Computed values

In2GaSb3 (P3m1)
functional: r²SCAN
formation energy: -0.22 eV per atom

CaH12O6Br2 (P321)
functional: LAK
remark: doubtful
hole mass (harmonic mean over directions): 1.330 m_e

CdHgSSe (Pmm2), +3.6% biaxial strain in the (001) plane, other dimensions held
functional: r²SCAN
mean distance to the nearest neighbour: 2.653 Å
shortest distance from S to its first shell of neighbours: 2.623 Å
longest distance from S to its first shell of neighbours: 2.655 Å

MgMnF4 (Cmmm), +2% uniaxial strain along [010]
functional: RPBE
magnetic moment: 0.83 μB per atom

MoS2, two-dimensional (2D) nanosheet, +1.6% uniaxial strain in its plane, at right angles to a shortest lattice vector, other dimensions held
functional: PET-OMAD-S (machine-learned potential)
remark: without LO-TO splitting
highest zone-center phonon: 458 cm⁻¹

ε-InSe (P-6m2)
functional: PBE+D3(BJ)
remark: without LO-TO splitting
highest zone-center phonon: 223 cm⁻¹
observed: highest zone-centre phonon 226 cm⁻¹ (Raman scattering)

ordered Ga0.25Al0.75As (Amm2), +3% uniaxial strain along [100], other dimensions held
functional: GGA-PBEsol
remark: without LO-TO splitting
highest zone-center phonon: 364 cm⁻¹

CdSnTe2 (Cmmm), +3% shear strain between [010] and [001]
functional: GGA-PBE
energy relative to the unstrained cell: 1.329 meV/atom
shear stress: 0.461 GPa

BaLiAgGeSe4 (I-4), +3% uniaxial strain along [001]
functional: GGA-PBEsol
volume: 25.7 Å³ per atom

ScNbO4 (P2_1)
functional: GGA-PBE
remark: doubtful
hole mass (harmonic mean over directions): 3.142 m_e

Pt2Al3 (P-3m1), at 8 GPa
functional: PET-OMat-S (machine-learned potential)
volume: 15.5 Å³ per atom

NbWS4 (P-6m2)
functional: LDA
formation energy: -1.22 eV per atom

CSi3 (P-4m2)
functional: Tersoff (force field)
remark: doubtful: it relaxed to a cell whose proportions differ from the given one's by over 8%
volume: 14.2 Å³ per atom

WVS3Se (P3m1)
functional: HSE06
magnetic moment: 0.17 μB per atom

MnBi (P6_3/mmc)
functional: r²SCAN
magnetic moment: 1.83 μB per atom
observed: saturation moment per atom 1.9 μB (NiAs type)

Cd6TeS3Se2 (Cm), -0.5% biaxial strain in the (001) plane
functional: r²SCAN
electron effective mass: 0.12 electron masses